| Formula | Space group | Case | experiment | Method | Result |
|---|---|---|---|---|---|
| ordered HfS$_{0.25}$Se$_{1.75}$ | P3m1, No. 156 | +1% biaxial strain parallel to (0001) | - | DFT-LDA | computed direct band gap 1.005 eV |
| zinc-blende CdTe | F-43m | +3.6% uniaxial strain along [001] | unstrained CdTe (F-43m): volume 34.01 Å³/atom (diffraction) | rSCAN | volume 36 Å3/atom |